Calculated properties

Compound, Symmetry, Method, Result, experimental value
Ba2CaF6, Fm-3m, HSE06 hybrid DFT, calculated direct band gap 8.04 eV; ρ_calc 4.73 g/cm3; decomposition energy (negative if stable) 307 meV/atom, -
rhombohedral Bi2TeS2, R3m, HSE06 hybrid DFT, calculated direct band gap 1.21 eV, -
orthorhombic AlCsTeSe, Immm, HSE06 hybrid DFT, calculated direct band gap 3.20 eV, -
KSc(SO4)2, P-3m1, PBE0, calculated direct band gap 7.01 eV; ρ_calc 2.45 g/cm3; decomposition energy (negative if stable) 10 meV/atom, "KSc(SO4)2 (monoclinic, KFe(SO4)2 type, C2/m): density 2.49 g/cm³ (directly measured density)"
phenakite (Be2SiO4), -, r2SCAN meta-GGA, calculated direct band gap 6.74 eV, "band gap 8.5 eV (single crystal, 300 K, estimate from VUV reflection and luminescence excitation spectra)"
orthorhombic MgTe2O5, Pnma, HSEsol, calculated direct band gap 4.17 eV; ρ_calc 5.53 g/cm3; decomposition energy (negative if stable) 35 meV/atom, -
Ba2LaSbO6, Fm-3m, HSE06 hybrid DFT, calculated direct band gap 5.91 eV; ρ_calc 6.49 g/cm3, -
FeOsO4, P-421m, r2SCAN+U, calculated direct band gap 0.42 eV, -
rhombohedral Rb3CsO2, R-3m, HSE06 hybrid DFT, calculated direct band gap 1.18 eV, -
rhombohedral Ta2CaO6, R32, HSE06 hybrid DFT, calculated direct band gap 4.15 eV, -
trigonal BiPbCsF6, P3m1, HSE06 hybrid DFT, calculated direct band gap 5.35 eV, -
half-Heusler SnPtHf, -, HSE06 hybrid DFT, calculated direct band gap 2.47 eV, -
monoclinic VAgF7, C2/c, r2SCAN meta-GGA, calculated direct band gap 1.03 eV, -
delafossite AlAgO2, R-3m, DFT (PBE), calculated direct band gap 2.90 eV, -
rhombohedral LaRbS2, R-3m, HSEsol, calculated direct band gap 2.00 eV; ρ_calc 3.31 g/cm3; decomposition energy (negative if stable) 285 meV/atom, -
LiThNSe, R-3m, r2SCANh, calculated direct band gap 2.74 eV; bandgap calculated with spin–orbit coupling (SOC) 2.45 eV; ρ_calc 7.23 g/cm3; decomposition energy (negative if stable) 9 meV/atom, -
YTaO4, I41/amd, HSE06 hybrid DFT, calculated direct band gap 6.05 eV, "YTaO4 (C2/c): optical gap 5.0 eV (single crystal, absorption edge from Tauc plots of polarized transmittance)"
TiMnO3-I, -, HSE06 hybrid DFT, calculated direct band gap 3.76 eV; ρ_calc 4.63 g/cm3; decomposition energy (negative if stable) -21 meV/atom, density 4.54 g/cm³ (pyrophanite)
rhombohedral ScTeI, R3m, HSE06 hybrid DFT, calculated direct band gap 2.65 eV, -
orthorhombic MoNaOF2, Imma, HSE06 hybrid DFT, calculated direct band gap 2.94 eV, -
orthorhombic Mn2LiNaCl6, P21212, HSE06 hybrid DFT, calculated direct band gap 5.40 eV, -
cubic Cs2SiI6, Fm-3m, HSE06 hybrid DFT, calculated direct band gap 0.81 eV, -
CaCO3, P6322, HSE06 hybrid DFT, calculated direct band gap 6.47 eV, -
monoclinic BiTlK2F6, P21, HSE06 hybrid DFT, calculated direct band gap 5.43 eV, -